First-principles data

We ran r2SCAN on orthorhombic Ti3Si (space group #63) and found that its lattice constant a is 5.779 Å, its lattice constant b is 9.516 Å, its lattice constant c is 4.495 Å, its density is 4.613 g/cm³ and its mean distance to the nearest neighbour is 2.724 Å.
We ran r2SCAN on tetragonal CsK4CuO2Se (space group #123) ([001] axis strained uniaxially by -0.75%) and found that its lattice constant a is 5.313 Å, its lattice constant c is 9.243 Å, its density is 2.951 g/cm³, its mean distance to the nearest neighbour is 2.503 Å, its shortest distance from Cs to its first shell of neighbours is 2.845 Å and its longest distance from Cs to its first shell of neighbours is 2.845 Å.
We ran r2SCAN on Ga3In2As4Sb (space group Imm2) and found that its lattice constant a is 4.184 Å, its lattice constant b is 4.198 Å, its lattice constant c is 29.82 Å, its density is 5.456 g/cm³ and its mean distance to the nearest neighbour is 2.546 Å.
When monoclinic PtCl3I (space group #12) (-1.2% isotropic strain within the (001) plane) is calculated with rVV10, the lattice constant a is 11.00 Å, the lattice constant b is 7.558 Å, the lattice constant c is 7.961 Å, the density is 5.633 g/cm³, the mean distance to the nearest neighbour is 2.451 Å and the shortest distance from Cl to its first shell of neighbours is 2.373 Å.
When trigonal PbCdSnS3 (space group #156) is calculated with PBEsol, the lattice constant a is 4.027 Å, the lattice constant c is 9.779 Å, the density is 6.462 g/cm³ and the mean distance to the nearest neighbour is 2.806 Å.
We ran r2SCAN on monoclinic Cs2Cd2SnTe4 (space group #12) ([100] axis strained uniaxially by -2%) and found that its lattice constant a is 17.06 Å, its lattice constant b is 4.735 Å, its lattice constant c is 9.023 Å, its density is 5.368 g/cm³, its mean distance to the nearest neighbour is 3.106 Å and its shortest distance from Te to its first shell of neighbours is 2.768 Å.
When tetragonal AuCuInGaTe4 (space group #82) is calculated with PBEsol, the lattice constant a is 6.196 Å, the lattice constant c is 12.30 Å, the density is 6.722 g/cm³, the mean distance to the nearest neighbour is 2.612 Å and the mean distance from Te to its 4 nearest neighbours is 2.680 Å.
We ran r2SCAN on rhombohedral Ga3Al2N4P (space group #160) and found that its lattice constant a is 3.259 Å, its lattice constant c is 40.74 Å, its density is 4.654 g/cm³, its mean distance to the nearest neighbour is 1.957 Å, its shortest distance from N to its first shell of neighbours is 1.892 Å and its longest distance from N to its first shell of neighbours is 1.986 Å.
We ran r2SCAN on B20 cobalt monosilicide (space group #198) ([111] axis strained uniaxially by +3%) and found that its lattice constant a is 4.405 Å, its density is 6.770 g/cm³, its mean distance to the nearest neighbour is 2.296 Å, its shortest distance from Co to its first shell of neighbours is 2.287 Å, its longest distance from Co to its first shell of neighbours is 2.770 Å and its mean transverse strain is -0.776 %. In the lab, unstrained CoSi (B20, P213) shows a density of 6.5 g/cm³. In the lab, unstrained CoSi (FeSi type (B20), P213) shows a = 4.447 Å (X-ray diffraction).
We ran r²SCAN+D3(BJ) on W4S7Se (space group Cm) and found that its lattice constant a is 25.63 Å, its lattice constant b is 3.183 Å, its lattice constant c is 5.510 Å, its density is 7.856 g/cm³, its mean distance to the nearest neighbour is 2.413 Å and its β of the conventional cell is 102.4 °.
When trigonal In3Al3Sb2As4 (space group #156) (-3% isotropic strain within the (11-20) plane) is calculated with HSE06, the lattice constant a is 4.212 Å, the lattice constant c is 20.34 Å, the density is 5.022 g/cm³, the mean distance to the nearest neighbour is 2.525 Å, the shortest distance from Al to its first shell of neighbours is 2.412 Å and the longest distance from Al to its first shell of neighbours is 2.625 Å.
When hexagonal SnGe (space group #186) ([0001] axis strained uniaxially by +1%) is calculated with r2SCAN, the lattice constant a is 4.311 Å, the lattice constant c is 7.190 Å, the density is 5.493 g/cm³, the mean distance to the nearest neighbour is 2.652 Å, the shortest distance from Ge to its first shell of neighbours is 2.652 Å and the longest distance from Ge to its first shell of neighbours is 2.680 Å.
We ran r2SCAN on tetragonal Ta4Au (space group #87) and found that its lattice constant a is 7.151 Å, its lattice constant c is 3.491 Å, its density is 17.13 g/cm³, its mean distance to the nearest neighbour is 2.834 Å, its shortest distance from Au to its first shell of neighbours is 2.896 Å and its longest distance from Au to its first shell of neighbours is 3.491 Å.
When B2 RuZr (space group #221) is calculated with r2SCAN, the lattice constant a is 3.259 Å, the density is 9.223 g/cm³, the mean distance to the nearest neighbour is 2.823 Å and the mean distance from Zr to its 8 nearest neighbours is 2.823 Å. When it is measured, a = 3.25 Å (diffraction).
When HfMoS3Te (space group P3m1) (at 0.5 GPa) is calculated with r²SCAN+D3(BJ), the lattice constant a is 3.358 Å, the lattice constant c is 12.90 Å, the density is 6.567 g/cm³, the mean distance to the nearest neighbour is 2.531 Å, the shortest distance from S to its first shell of neighbours is 2.448 Å and the longest distance from S to its first shell of neighbours is 2.465 Å.
When WPd3 (space group I4/mmm) (at 2.5 GPa) is calculated with r2SCAN, the lattice constant a is 3.836 Å, the lattice constant c is 7.951 Å, the density is 14.28 g/cm³, the mean distance to the nearest neighbour is 2.712 Å, the shortest distance from W to its first shell of neighbours is 2.712 Å and the longest distance from W to its first shell of neighbours is 2.762 Å.